Li2MgSn (F-43m) by r²SCAN => average volume per atom 19.4 Å³ per atom
ScSeI (P4/nmm) by r²SCAN+rVV10 => average volume per atom 29.3 Å³ per atom
BaPtSn (P6₃/mmc) by r²SCAN => average volume per atom 30.3 Å³ per atom
Cs2AgCuBr6 (Fm-3m) by r²SCAN+rVV10 => average volume per atom 29.2 Å³ per atom
Sr₂AlSbO₆ (Fm3̄m) by r²SCAN => average volume per atom 11.7 Å³ per atom
MgVO₃ (Cmcm) by r²SCAN+rVV10 => average volume per atom 13.8 Å³ per atom [lab value: MgVO3 (Cmmm): volume = 13.88 Å³/atom (diffraction)]
La₃Cu₃Bi₄ (I4̄3d) by GGA-PBE => average volume per atom 25.9 Å³ per atom
potassium hexafluoroniobate (Fm3̄m) by GGA-PBE => average volume per atom 24.5 Å³ per atom [lab value: KNbF6 (P-4c2): volume = 16.85 Å³/atom (diffraction)]
GaPO4 (C2) by r²SCAN => average volume per atom 17.1 Å³ per atom [lab value: GaPO4 (P3121): volume = 12.74 Å³/atom (293 K, diffraction)]
Eu2I3Br (Pmc21) by r²SCAN+rVV10 => average volume per atom 34.5 Å³ per atom
Ca2ThMoO6 (P21) by r²SCAN+U => average volume per atom 13.6 Å³ per atom
calcium zirconate (R3̄) by r²SCAN => average volume per atom 13.7 Å³ per atom [lab value: CaZrO3 (Pm-3m): volume = 12.99 Å³/atom (diffraction)]
LiCoNbO₄ (P4₁22) by r²SCAN+U => average volume per atom 11.1 Å³ per atom
CdGaAlS₄ (P3m1) by HSEsol => average volume per atom 21.6 Å³ per atom
Fe₂CoB (I4̄) by r²SCAN => average volume per atom 9.6 Å³ per atom
NpMn₂Ge₂ (I4/mmm) by GGA-PBE => average volume per atom 16.8 Å³ per atom
UNbO₄Cl₂ (P1̄) by r²SCAN+rVV10 => average volume per atom 19.4 Å³ per atom
Cs₂CrVF₆ (I4/mmm) by r²SCAN+U => average volume per atom 16.3 Å³ per atom
dicobalt nitride (Fd3̄m) by r²SCAN => average volume per atom 9.2 Å³ per atom [lab value: Co2N (Pnnm): volume = 9.52 Å³/atom (diffraction)]
Nb3Zn (Pm-3n) by r²SCAN => average volume per atom 17.1 Å³ per atom
HfCoAs (Pnma), no spin by GGA-PBE => average volume per atom 14.9 Å³ per atom
TaON (Pmn21) by r²SCAN => average volume per atom 10.4 Å³ per atom [lab value: TaON (P21/c): volume = 10.76 Å³/atom (diffraction)]
lithium triborate (P2₁) by r²SCAN => average volume per atom 7.2 Å³ per atom [lab value: LiB3O5 (Pna21): volume = 8.90 Å³/atom (293 K, diffraction)]
Mn₆Au₂Sn (P4/mmm) by r²SCAN => average volume per atom 16.6 Å³ per atom
ScPtGe (P6₃/mmc) by r²SCAN => average volume per atom 17.3 Å³ per atom
LiAuGeO₄ (Imma) by r²SCAN => average volume per atom 11.7 Å³ per atom
YRu2 (P63/mmc) by r²SCAN => average volume per atom 17.6 Å³ per atom
Bi₂Cd₃I₁₂ (P622) by r²SCAN+rVV10 => average volume per atom 63.1 Å³ per atom
K₂CoMnS₄ (Fddd) by r²SCAN => average volume per atom 24.5 Å³ per atom
Nb2Rh6B (P-3m1) by r²SCAN => average volume per atom 13.8 Å³ per atom
Ba₂HgAs₂ (Pnnm) by r²SCAN+rVV10 => average volume per atom 36.6 Å³ per atom
Li₃Ni₅O₁₀ (C2/m) by r²SCAN+U => average volume per atom 9.3 Å³ per atom